KSbO2 in R-3m by SevenNet-0 (machine-learned potential) → wavenumber of the lowest-lying optical phonon at the Brillouin zone centre (negative if imaginary) -195.3 cm-1
ordered Cd0.25Mg0.75S0.5Se0.5 in P3m1 by SCAN (remark: doubtful: it includes the strain energy of another functional's geometry) → formation energy from the elements -1.35 eV atom⁻¹
NbW2Mo in Cmm2, -3% biaxial strain in the (010) plane, other dimensions held by MS2 → near-Fermi-level density of states (DOS, window half-width ≈ 0.2 eV) 0.397 states/eV per atom, average band velocity magnitude at EF 8.024 10⁵ m/s
ZrNiSi2 in Pmn2_1 by r²SCAN → near-Fermi-level density of states (DOS, window half-width ≈ 0.2 eV) 0.263 states/eV per atom
HfZr2WC4 in Cm, +1% uniaxial strain along [001] by PBEsol → first-shell C bond distance (max.) 2.355 angstrom, average lateral strain -0.223 %
molybdenum diselenide, two-dimensional (2D) nanosheet, +2% uniaxial strain in its plane, at right angles to a shortest lattice vector by SCAN → electron affinity 4.13 eV
TaNO in C2/m, +2.25% shear strain between [001] and [010] by PBE → ⟨dNN⟩ 1.956 angstrom, minimum first-shell distance around N 1.921 angstrom, first-shell N bond distance (max.) 2.225 angstrom
2H-copper gallium oxide by GW (G₀W₀@PBEsol) → calculated smallest valence-to-conduction band gap at the same k-point 2.966 eV; vs observed: CuGaO2 (Pna21): band gap = 1.47 eV (powder, diffuse reflectance absorption edge)